At the HSE06 level, β-Cu$_2$HgI$_4$ (-3% uniaxial strain along [001]) shows a calculated band gap of 1.95 eV. Experiment gives Cu2HgI4 (I-42m) a band gap of 1.96 eV (film, optical measurement).
At the HSE06 level, Sr$_2$Sb$_2$O$_7$ weberite shows a calculated band gap of 3.41 eV. Measurements on it find a band gap of 3.86 eV (powder, UV-vis diffuse reflectance).
According to HSE06, CaPd2As3P [Imm2] has a calculated band gap of 0.00 eV.
At the HSE06 level, MgRhZn [I4mm, #107] shows a calculated band gap of 0.00 eV.
At the DSH level, Au$_3$VSe$_4$ [P-43m, #215] (+1.5% biaxial strain in the (110) plane, other dimensions held) shows a calculated band gap of 1.50 eV.
According to ωB97X, InGa$_2$N$_3$ [P3m1, #156] (+1.2% biaxial strain in the (0001) plane) has a calculated band gap of 6.21 eV.
At the CAM-B3LYP level, Be$_2$Br$_3$I [Cm, #8] (on the lattice of Be2Cl3I) shows a calculated band gap of 8.82 eV.
At the mBJ level, Ag$_2$PbS$_3$ [Cmc2$_1$, #36] (remark: doubtful: the gap is so narrow that the bands may be crossed or inverted) shows a calculated band gap of 0.07 eV.
According to sX-LDA, Li$_3$Sb [Pm-3n, #223] has a calculated band gap of 0.64 eV. As measured, Li3Sb (hexagonal, P63/mmc) has a band gap of 1.0 eV (n-type).
According to DD-r2SCANH+SOC, Lu3CuO6 [P-1] (+2% uniaxial strain along [100]) has a calculated band gap of 2.29 eV.
At the B1WC level, Rb$_3$NbSeTe$_3$ [R3m, #160] (-2.4% biaxial strain in the (0001) plane) shows a calculated band gap of 2.02 eV.
At the HSE06 level, InAlPAs [Cc, #9] shows a calculated band gap of 2.07 eV.